compound & space group & system & theory & remark & result & experiment \\
\hline
Ba$_{6}$Sr$_{2}$MgCa$_{3}$ intermetallic & No. 44 & - & PBEsol & - & transverse speed of sound in a polycrystal 1.345 km/s; elastic Debye temperature 122.7 K & - \\
N & P42/mnm & - & HSE06+D3 & without LO-TO splitting & highest zone-center phonon frequency 2554 cm⁻¹ & N2 (Pa-3): highest zone-centre phonon 2328 cm⁻¹ (Raman) \\
MoRu2Ni2 & I4mm & +1.5% shear strain between [001] and [110] & r2SCAN & - & lowest optical phonon at the zone centre (negative if imaginary) 112.3 cm⁻¹ & - \\
K1 Mg1 N3 O6 & No. 146 & - & LDA & - & mean electron effective mass 3.42 electron masses & - \\
CuAl3 & C2/c & - & HISS & - & computed band gap 0.00 eV & - \\
C1 Ge1 Si4 & No. 44 & lattice parameters set to SnSi$_{4}$C values & vdW-DF3-opt1 & - & density of states within about 0.2 eV of the Fermi level 0.104 states/eV per atom & - \\
NiGaAl intermetallic & No. 216 & lattice parameters set to CuGaAl values & r2SCAN & - & density of states within about 0.2 eV of the Fermi level 0.422 states/eV per atom; mean Fermi velocity 9.387 10⁵ m/s; largest spin moment on one atom 0.000 μB; Drude plasma energy (mean over directions) 8.074 eV; resistivity times mean free path, ρλ (mean over directions) 7.405 10⁻¹⁶ Ω m² & - \\
LaGdGa2Al6 & Amm2 & - & PBEsol+U & - & net magnetic moment 0.72 μB per atom & - \\
Ag1 Cu1 Se4 Si1 Zn1 & No. 82 & - & HSE06 & - & lattice constant a 5.602 Å; lattice constant c 11.70 Å; density 5.255 g/cm³; mean distance to the nearest neighbour 2.383 Å; shortest distance from Si to its first shell of neighbours 2.299 Å; longest distance from Si to its first shell of neighbours 2.299 Å & - \\
ordered Sr$_{0.75}$Ca$_{0.25}$Se$_{2}$ & No. 3 & - & HSE06 & - & volume 28.6 Å³ per atom & - \\
barium fluoride Ba$_{2}$F$_{5}$ & No. 72 & - & r2SCAN & without LO-TO splitting & highest zone-center phonon frequency 280 cm⁻¹ & - \\
Ge1 Ni6 Si2 & No. 189 & - & SevenNet-0 (machine-learned potential) & - & volume 11.5 Å³ per atom & - \\
Ag2 Ga2 Mg2 S5 Se1 & No. 1 & - & optPBE-vdW & doubtful & hole mass (harmonic mean over directions) 1.158 m_e & - \\
O2 Se1 & No. 19 & - & r2SCAN & without LO-TO splitting & highest zone-center phonon frequency 975 cm⁻¹ & - \\
iridium silicide IrSi$_{2}$ & No. 58 & - & TM & - & volume 15.2 Å³ per atom & - \\
TaW$_{2}$ intermetallic & No. 227 & - & r2SCAN & - & volume 17.3 Å³ per atom & - \\
vanadium nickel selenide VNi$_{3}$Se$_{4}$ & No. 215 & - & r2SCAN & - & lowest optical phonon at the zone centre (negative if imaginary) 79.58 cm⁻¹ & - \\
rubidium osmium fluoride RbOsF$_{6}$ & No. 166 & - & optB86b-vdW & doubtful: it includes the strain energy of another functional's geometry & formation energy -2.21 eV per atom & - \\
cassiterite (SnO$_{2}$) & - & under +3% shear between [100] and [001] & DD-r2SCANH & - & computed band gap 3.70 eV & unstrained SnO2 (rutile, P42/mnm): band gap 3.5 eV \\
half-Heusler TaIrGe & - & (110)-plane biaxial strain: -2% & r2SCAN & - & computed smallest direct gap 1.834 eV & - \\
WC-type MoP & - & - & TM & - & density of states within about 0.4 eV of the Fermi level 0.400 states/eV per atom & - \\
P2Se & P21/m & - & r2SCAN+D3(BJ) & without LO-TO splitting & highest zone-center phonon frequency 462 cm⁻¹ & - \\
zinc carbide Zn$_{2}$C & No. 194 & - & HSE12+SOC & - & computed band gap 0.00 eV & - \\
In2 S2 Te2 Y1 & No. 8 & lattice parameters set to ScIn$_{2}$Te$_{2}$S$_{2}$ values & PET-OMAD-S (machine-learned potential) & - & lowest optical phonon at the zone centre (negative if imaginary) 18.50 cm⁻¹ & - \\
Bi1 F1 Te1 & No. 156 & - & HSE06+D3 & - & computed smallest direct gap 1.819 eV & - \\
Al4 As2 In1 P3 & No. 44 & (001)-plane biaxial strain: -3.6% & PBEsol & - & energy relative to the unstrained cell 21.51 meV/atom; mean in-plane stress, positive in tension -4.461 GPa & - \\
ordered Ba$_{0.5}$Sr$_{0.5}$Si$_{2}$ & No. 216 & - & HSE06 & - & bulk modulus 31 GPa & - \\
MgZnK2F6 & Fm-3m & - & PBEsol & doubtful & hole mass (harmonic mean over directions) 4.589 m_e & - \\
Hf$_{3}$Nb$_{5}$Ru$_{4}$ intermetallic & No. 139 & - & LDA & doubtful: it includes the strain energy of another functional's geometry & energy of mixing from Hf2Ru and Nb2Ru in the P4/mmm structure 31.20 meV/atom & - \\
rubidium sodium lithium sulfide RbNaLi$_{2}$S$_{2}$ & No. 99 & - & PBEsol & - & static dielectric constant 8.6 & - \\
sodium magnesium antimonide NaMg$_{4}$Sb$_{3}$ & No. 166 & - & HSE06 & - & computed band gap 1.21 eV & - \\
cristobalite-type BAsO$_{4}$ & - & (110)-plane biaxial strain: +2.4% & PBEsol+D3(BJ) & - & volume 11.6 Å³ per atom & unstrained BAsO4 (I-4): volume 11.26 Å³/atom (diffraction) \\